First-principles data

Task: estimate the PW91 result for cubic perovskite SnBaO3 (biaxially strained by -2% in the (111) plane).
Answer: calculated band gap 0.91 eV
In experiments on unstrained SnBaO3 (perovskite, Pm-3m), the band gap is 3.1 eV.

Q: What does DFT (PBEsol) give for GaInPSb [R3m, rhombohedral]?
A: The volume per atom is 26.9 Å3/atom.

Q: What does GFN1-xTB (tight binding) give for HfSi4C5 [R3m, rhombohedral]?
A: The incompressibility is 171 GPa.

Task: estimate the DFT-LDA result for SnZnAc2 [Fm-3m, cubic].
Answer: enthalpy of formation -0.44 eV per atom

Q: What does PBE+D3(BJ) give for Sb2SeTe2 [R3m, rhombohedral] (biaxially strained by -0.8% in the (0001) plane)?
A: The calculated smallest direct gap is 0.235 eV.
Experimentally, unstrained Sb2SeTe2 (alloy, R-3m) has a band gap of 0.38 eV (4.2 K, infrared transmission).

Q: What does DFT-LDA give for KMgSb [P4/nmm] (-3% biaxial strain in the (001) plane)?
A: The lowest ω_opt(Γ) (< 0 if imaginary) is 77.20 cm⁻¹, the average electronic part of the relative permittivity is 7.798 and the directionally averaged long-wavelength refractive index is 2.792.

Q: What does MACE-MPA-0 (machine-learned potential) give for AuPSn2O6 [Pmm2, orthorhombic]?
A: The lowest ω_opt(Γ) (< 0 if imaginary) is -409.9 cm⁻¹.

Task: estimate the PBE+D3 result for cubic BAs.
Answer: incompressibility 135 GPa
Experimentally, it has a bulk modulus of 148 GPa (zinc blende).

Task: estimate the DFT (r2SCAN) result for CrZrN2 [P4/mmm, tetragonal] (at the lattice parameters of ZrTiN2) (remark: without LO-TO splitting).
Answer: ω_max(Γ) 561 cm⁻¹

Task: estimate the DFT (PBE) result for Mg3CdZn2O6 [P3m1] (-2% biaxial strain in the (0001) plane).
Answer: unit-cell parameter a 3.276 Å, unit-cell parameter c 16.42 Å, crystal density 4.484 g cm⁻³, average nearest-neighbor distance ⟨dNN⟩ 2.000 Å, shortest Cd nearest-neighbour distance 2.167 Å and longest Cd bond length in the first coordination shell 2.239 Å

Task: estimate the DFT (PBEsol) result for Co3LaB4O12 [R32, rhombohedral].
Answer: volume per atom 9.2 Å3/atom

Task: estimate the DFT (PBE) result for Sn3LiO4 [Cmmm, orthorhombic] (P = 20 GPa).
Answer: unit-cell parameter a 6.630 Å, cell parameter along the b axis 9.013 Å, unit-cell parameter c 3.299 Å, crystal density 7.194 g cm⁻³, average nearest-neighbor distance ⟨dNN⟩ 2.192 Å and mean bond length between the Sn site and its 6 nearest neighbours 2.369 Å

Task: estimate the DFT (PBE) result for ZrHfHg2Si2 [P-3m1, trigonal].
Answer: volume per atom 19.0 Å3/atom

Task: estimate the DFT (r2SCAN) result for a sheet of CdI2.
Answer: lowest ω_opt(Γ) (< 0 if imaginary) 50.12 cm⁻¹

Task: estimate the DFT (PBEsol) result for InTaS2 [P-6m2, hexagonal].
Answer: DOS within ~0.2 eV of EF 0.315 states/eV per atom and Fermi velocity averaged over the Fermi surface 5.120 10⁵ m/s

Task: estimate the DFT (PBEsol) result for GeSi5N8 [R-3m, rhombohedral] (P = 3 GPa).
Answer: electron effective mass 0.33 m_e

Task: estimate the vdW-DF2 result for matlockite-type BaFCl [P4/nmm, tetragonal].
Answer: volume per atom 25.0 Å3/atom
Measurements on it find a volume of 23.25 Å³/atom (diffraction).

Q: What does RPBE give for wurtzite SiGe [P6_3mc, hexagonal]?
A: The incompressibility is 68 GPa.

Q: What does hybrid DFT (HSE06) give for GaIn2P2As [P3m1, trigonal]?
A: The calculated smallest direct gap is 0.816 eV.

Task: estimate the DFT (r2SCAN) result for SbNbTe4 [P-6m2].
Answer: DOS within ~0.2 eV of EF 0.831 states/eV per atom

Task: estimate the PET-OMat-S (machine-learned potential) result for SnGe [P6_3mc, hexagonal].
Answer: VRH shear modulus G 26.82 GPa, Young's modulus E in the Hill approximation 67.04 GPa, ΔE relative to P3m1 -35.98 meV atom⁻¹, νH 0.250, Vickers hardness (empirical model) 4.050 GPa and polycrystalline P-wave velocity 3.900 km/s

Q: What does DFT-LDA give for YScGaN3 [P3m1] (on the lattice of YScInN3)?
A: The calculated smallest direct gap is 1.824 eV.

Task: estimate the SCAN result for Pb5C3Ge2 [P3m1].
Answer: DOS within ~0.2 eV of EF 0.208 states/eV per atom

Q: What does SevenNet-0 (machine-learned potential) give for V2CO [P-6m2, hexagonal] (remark: without LO-TO splitting)?
A: The ω_max(Γ) is 638 cm⁻¹.